DFT results

DFT (r2SCAN) predicts that Na2LaScTe4 [P2/m] (using the Na2YScTe4 cell parameters) has a calculated bandgap energy of 1.14 eV.
DFT (PBEsol) gives MnFe3N4 [Amm2] a density of states N(E) averaged over approximately EF ± 0.4 eV of 0.775 states/eV per atom and an energy difference ΔE with respect to the I-42m ordered configuration of -1.794 meV atom⁻¹.
DFT (LDA) gives Sc2InAlN4 [P4mm] (remark: doubtful: it includes the strain energy of another functional's geometry) a ΔHf of -1.42 eV/atom.
rVV10 gives Hf2MnFeIr2Al2 [P-4m2] (remark: without LO-TO splitting) an ω_max(Γ) of 312 cm⁻¹.
DFT (PBEsol) gives CsIrS2 [R3m] a directionally averaged hole effective mass (harmonic mean) of 0.874 mₑ, a Voigt–Reuss–Hill shear modulus of 41.93 GPa, a modulus of elasticity (Hill average) of 106.6 GPa, an elastic stiffness coefficient c11 of 164.2 GPa and an elastic stiffness coefficient c12 of 57.48 GPa.
DFT (PBEsol) predicts that ScPt2Cd [Fm-3m] has a ΔHf of -0.81 eV/atom.
DFT (PBEsol) predicts that PtCoSn [C2/m] has a frequency of the lowest Γ-point optical mode (negative values denote imaginary frequencies) of 75.51 cm⁻¹.
DFT (r2SCAN) predicts that Ca2HfBiO6 [R3] (uniaxial [1-100] strain of +2%) has a lattice parameter a of 5.820 Å, a c lattice constant of 14.59 Å, a D_calc of 6.650 g cm⁻³, a mean nearest-neighbour distance of 2.144 Å, a minimum first-shell coordination distance d_min of Ca of 2.320 Å and a distance from Ca to its farthest first-shell neighbor of 2.492 Å.
DFT (PBEsol) gives Na4LiI5 [R-3m] (+1% biaxial strain in the (11-20) plane) a directionally averaged hole effective mass (harmonic mean) of 0.836 mₑ, a ΔE vs. the undeformed cell of 0.587 meV atom⁻¹ and a mean in-plane normal stress in the tension-positive convention of 0.312 GPa.
MACE-MPA-0 (machine-learned potential) gives ScHf2Cr9 [R-3m] (remark: without LO-TO splitting) an ω_max(Γ) of 286 cm⁻¹.
Experimentally, unstrained MnFe2Si (Fm-3m) has a volume of 10.92 Å³/atom (diffraction). DFT (PBEsol) predicts that Heusler MnFe2Si ((001)-plane biaxial strain: +1%) has a volume per atom of 10.6 Å^3/atom.
PET-OMat-S (machine-learned potential) predicts that TaWIrNi5 [Amm2] (remark: without LO-TO splitting) has an ω_max(Γ) of 265 cm⁻¹.